DFT results

LuAsO4 (space group I41/amd), neutral As vacancy, 48-atom cell, from the pure elements by PBEsol → formation enthalpy 8.74 eV
Ga6Te2SeS3, free-standing 2D crystal by PBEsol (remark: doubtful: the cell and its end members may not have kept one structure) → ΔE_mix vs. isostructural 2D Ga2TeS and 2D Ga2SeS -2.546 meV/atom
Al5InGa2P2As6 (space group Pm) by GFN1-xTB (tight binding) → Voigt–Reuss–Hill shear modulus 28.40 GPa, isotropic Young's modulus in the Voigt–Reuss–Hill (VRH) scheme 74.36 GPa, highest Γ-point phonon frequency of the simulation cell 418.7 cm^-1, polycrystalline Poisson's ratio ν (Hill average) 0.309, empirically predicted hardness H_V 4.288 GPa, speed of sound (longitudinal, polycrystalline) 4.967 km/s
GeSb2Te4 (space group R3m), free-standing 2D crystal, 1L by rev-vdW-DF2 → effective mass of electrons 0.09 m0
NaSbN2 (space group I-42d) by PBEsol → effective mass of electrons 0.23 m0
Ga6Te3SeS2, neutral Te-on-S antisite in a sheet, 36-atom cell by PBEsol (remark: doubtful) → VBM depth below vacuum 5.27 eV
Cu3SbSe4 (space group I-42m) by PBEsol → formation enthalpy -0.15 eV per atom; vs measured: formation enthalpy = -178 kJ/mol (at 298 K, by electromotive force measurements)
W2MoS3Se3 (space group Cm), free-standing 2D crystal, 1L by SevenNet-0+D3(BJ) (machine-learned potential) → formation enthalpy -0.75 eV per atom
Sn2S3Se (space group P3m1), As dopant on a S site (As_S) (site 3 of 3), substitution level 1/12 by PBE+D3 (remark: doubtful: it includes the strain energy of another functional's geometry) → ΔE_sub 1.60 eV
ScBC, (11-20) film, about 7 Å thick by HSE06 (remark: doubtful: this k-mesh is coarse for a metal) → workfunction 3.50 eV
Al5Cu2Ni3 (space group C2/m) by EAM (force field) → volume per atom 15.0 Å3/atom
As2Se3, neutral vacant As site (Va_As) (3-fold site) in a sheet, 30-atom supercell, Se-rich conditions by LDA → formation enthalpy 1.79 eV
MgLa6In (space group P1) by r2SCAN → volume per atom 33.8 Å3/atom
GaAlB2N4 (space group P3m1), (11-20) surface, 7.2 Å film by PBE → VBM depth below vacuum 5.07 eV
Bi2BrCl2I3, sheet by PBE (remark: doubtful) → EA 4.04 eV
NaLiNb2O6 (space group R3) by PBEsol → alloy formation enthalpy from the R3c parent compounds LiNbO3 and NaNbO3 16.66 meV/atom
InTe (space group P63/mmc), free-standing 2D crystal, 1L by PBE+D3(BJ) → EA 3.86 eV
BaCuNiAs2 (space group I-4m2), (100) surface, 4.2 Å film by PBE → near-Fermi-level density of states (DOS, window half-width ≈ 0.2 eV) 0.590 states/eV per atom
Ru2Rh (space group C2/m) by r2SCAN → shortest interatomic contact 2.629 Å
ScBiO3 (space group R3c), Pb dopant on a Sc site (Pb_Sc), substitution level 1/6 by PBEsol (remark: doubtful: the moment doesn't fit the electron count, so bands are partly filled on this k-mesh) → net spin magnetization integrated over the cell 0.878 μB, maximum spin magnetic moment on a single atom 0.196 μB
MoCoNiSi6 (space group I4mm) by PBE → formation enthalpy -0.29 eV per atom
Si(110) surface (space group C2/m), film thickness: 10.2 Å, termination: H by PBEsol → slab thickness between the outermost non-H nuclei 9.554 Å, minimum pair distance r_min (H atoms omitted) 2.318 Å
SnGeO4 (space group P21/c) by PBE → lattice parameter a 5.539 Å, lattice constant b 4.693 Å, c-axis length 5.554 Å, density ρ 6.358 g/cc, mean nearest-neighbor separation 1.935 Å, angle β between the conventional lattice vectors a and c 112.5 °
MgGeO3(100) surface (space group C2/m), d_slab = 18.5 Å by PBE (remark: doubtful: it includes the strain energy of another functional's geometry) → surface energy σ 0.21 J/m^2
TiVGe4(110) surface (space group F222), d_slab = 6.4 Å by PBEsol → workfunction 4.42 eV
Na2H6SeSO10 (space group P1) by r2SCAN → lattice parameter a 5.538 Å, lattice constant b 5.584 Å, c-axis length 8.050 Å
SiGe(010) surface (space group Cm), film thickness: 4.0 Å, termination: H by LDA → EA 2.85 eV
Hf3As2 (space group C2/m) by PBEsol → volume per atom 19.0 Å3/atom
WHfSe4 (space group Cm), free-standing 2D crystal, 1L by r²SCAN+D3(BJ) → near-Fermi-level density of states (DOS, window half-width ≈ 0.2 eV) 0.480 states/eV per atom
LiCl (space group Immm), O dopant on a Cl site (O_Cl), biaxial ε_∥ = +1.6% on (110), doping level 1/16 by PBEsol → lattice parameter a 3.479 Å, lattice constant b 3.636 Å, c-axis length 5.142 Å, average bond length at the dopant site (6 nearest neighbors) 2.324 Å, volumetric strain based on volume per atom -2.019 %
AgCuO(100) surface (space group P4322), d_slab = 4.4 Å by HSEsol → calculated band gap E_g 1.37 eV
RuCoSi2(001) surface (space group P21), d_slab = 9.1 Å by PBEsol → near-Fermi-level density of states (DOS, window half-width ≈ 0.2 eV) 0.482 states/eV per atom, maximum spin magnetic moment on a single atom 0.000 μB